DFT results

vdW-DF-C09 predicts that WMo3S7Se in P3m1, trigonal (+2% biaxial strain in the (0001) plane) (remark: doubtful: the gap is so narrow that the bands may be inverted) has a harmonic average of the effective mass of holes over crystal directions of 0.740 m_e.
rev-vdW-DF2 predicts that ordered W0.5Mo0.5Te2 in P-3m1, trigonal (-1% uniaxial strain along [0001]) has a lattice parameter a of 3.538 Å, a c-axis length of 27.89 Å, a ρ_calc of 8.679 g cm⁻³, an average nearest-neighbor distance ⟨d_NN⟩ of 2.733 Å, a shortest Te–X distance (X in the first shell) of 2.730 Å and a longest Te bond length in the first coordination shell of 2.736 Å.
PBEsol gives W3Pd2Si4 in C2/m an enthalpy of formation of -0.1 eV/atom.
MS2 gives Hf3TaSi8 in C222 (on the lattice of Ti3TaSi8) a density of states within about 0.4 eV of the Fermi energy of 0.201 states/eV per atom.
PBE+D3(BJ) gives Au2WS4 in P-42m, tetragonal (-1.5% uniaxial strain along [110]) a wavenumber of the lowest-lying optical phonon at the Brillouin zone centre (negative if imaginary) of 35.47 cm^-1.
HSE06 gives In2GaP3 in P3m1, trigonal a theoretical minimum direct band gap of 1.066 eV.
PBE predicts that Pd4GeSi3 in Pm (+1% uniaxial strain along [100]) has a lattice parameter a of 5.745 Å, a b-axis lattice constant of 3.452 Å, a c-axis length of 6.238 Å, a ρ_calc of 7.820 g cm⁻³, an average nearest-neighbor distance ⟨d_NN⟩ of 2.475 Å and a shortest Ge–X distance (X in the first shell) of 2.540 Å.
PBEsol gives Na3AgS2 in Ibam, orthorhombic (+0.5% biaxial strain in the (001) plane) a V/N of 23 A^3/atom. Experimentally, unstrained Na3AgS2 (Ibam) has a volume of 23.06 Å³/atom (diffraction).
SevenNet-0 (machine-learned potential) gives Ba2GeTe3 in P-3m1, trigonal a polycrystalline shear modulus in the Voigt-Reuss-Hill approximation of 17.06 GPa, a modulus of elasticity (Hill average) of 43.52 GPa, a Voigt-Reuss-Hill Poisson ratio ν_VRH of 0.276, a polycrystalline longitudinal elastic wave velocity v_l of 3.202 km s⁻¹, a polycrystalline transverse sound velocity of 1.782 km s⁻¹ and a θ_D from the mean sound velocity of 176.3 K.
PBEsol gives HgTe in F-43m, cubic a V/N of 34 A^3/atom. In the lab, it shows a volume of 33.50 Å³/atom (diffraction).
rev-vdW-DF2 predicts that SnGe7S2Se6 in Pm, monoclinic (+1.6% biaxial strain in the (001) plane) has a longest Sn bond length in the first coordination shell of 2.762 Å and a perpendicular strain ε_⊥ along the (001) normal of -0.628 %.
r2SCAN gives HfZrTi2O8 in Cm, monoclinic a lattice parameter a of 12.68 Å, a b-axis lattice constant of 3.862 Å, a c-axis length of 6.795 Å, a ρ_calc of 5.143 g cm⁻³, an average nearest-neighbor distance ⟨d_NN⟩ of 1.913 Å and an interaxial angle β in the conventional cell of 106.7 deg.
HSE06@PBE gives Y2O3 in P-421c, tetragonal (+2.4% biaxial strain in the (110) plane) a theoretical band gap E_g of 4.8 eV. When unstrained Y2O3 (Ia-3) is measured, the band gap is 5.5 eV.
PBE gives GaAlAsSb in R3m, rhombohedral (at 3 GPa) (remark: without LO-TO splitting) an ω_max(Γ) of 334 cm^-1.
PET-OMAD-S (machine-learned potential) gives Hf5ZrN6 in C2/m (-2% biaxial strain in the (001) plane) a V/N of 11 A^3/atom.
MS2 gives WTiO4 in Cmmm (remark: doubtful: it includes the strain energy of another functional's geometry) an enthalpy of formation of -2.5 eV/atom.
LDA+U gives WVSe2Te2 in P-6m2 (spins ferromagnetic) a net magnetic moment μ of 0.2 μB per atom.
PET-OMat-S (machine-learned potential) gives ordered Ti0.5Hf0.5Fe2 in F-43m, cubic (remark: without LO-TO splitting) an ω_max(Γ) of 369 cm^-1.
PBE predicts that Zr2TiVSi4 in Pmmm, orthorhombic has a density of states within about 0.2 eV of the Fermi energy of 0.549 states/eV per atom.
r2SCAN+rVV10 gives CoRuAl2 in P4/mmm a theoretical band gap E_g of 0.0 eV.
PET-OMat-S (machine-learned potential) predicts that B3N2P in P3m1 has a c44 of 201.7 GPa, a Voigt-Reuss-Hill Poisson ratio ν_VRH of 0.207, an empirical Vickers hardness estimate of 26.99 GPa, a polycrystalline longitudinal elastic wave velocity v_l of 12.14 km s⁻¹, a polycrystalline transverse sound velocity of 7.376 km s⁻¹ and a θ_D from the mean sound velocity of 1229 K.
PET-OMAD-S (machine-learned potential) predicts that Cu2AgZn in Fm-3m, cubic has an enthalpy of formation of 0.0 eV/atom.
PBE predicts that WFe2Al in Fm-3m (remark: not the ground state) has a c12 of 229.2 GPa, a c44 of 132.6 GPa, a largest single-site spin moment (m_max) of 0.546 μ_B and a Voigt-Reuss-Hill Poisson ratio ν_VRH of 0.383.
PBE gives Pb5SnS4Se2 in C2/m, monoclinic (remark: doubtful: the gap is so narrow that the bands may be inverted) a CBM effective mass of 0.13 m_e.
revPBE gives Ba2BiPbS6 in C2/m a density of states within about 0.2 eV of the Fermi energy of 0.551 states/eV per atom.
PBEsol predicts that TiSi3O8 in P-6m2 (P-6m2 order with 50% unlike pairs) has a ρ_calc of 1.924 g cm⁻³, an average nearest-neighbor distance ⟨d_NN⟩ of 1.629 Å, a lattice parameter a of 5.377 Å and a c-axis length of 17.93 Å.
r2SCAN predicts that Ti2CSi in R-3m, rhombohedral (+1.5% biaxial strain in the (10-10) plane) has a density of states within about 0.2 eV of the Fermi energy of 0.481 states/eV per atom, a mean Fermi velocity ⟨v_F⟩ of 4.104 10⁵ m/s, a strain energy of 6.343 meV atom⁻¹ and an average of the two in-plane principal stresses (tension taken as positive) of 4.902 GPa.
BLYP predicts that a sheet of WMoS4 has a theoretical minimum direct band gap of 1.728 eV.
PBE gives Cd4Rh2HgSi in R3m, rhombohedral a theoretical band gap E_g of 0.0 eV.
GW (G0W0 from PBE) gives wurtzite AlAs (-3% biaxial strain in the (0001) plane) a theoretical band gap E_g of 2.1 eV. Measurements on unstrained AlAs (F-43m) find a band gap of 2.16 eV.
LDA gives L12 PtNi3 in Pm-3m, cubic a wavenumber of the lowest-lying optical phonon at the Brillouin zone centre (negative if imaginary) of 162.8 cm^-1.
PBEsol predicts that Na2Li2SSe in R3m, rhombohedral (remark: doubtful) has a harmonic average of the effective mass of holes over crystal directions of 0.771 m_e.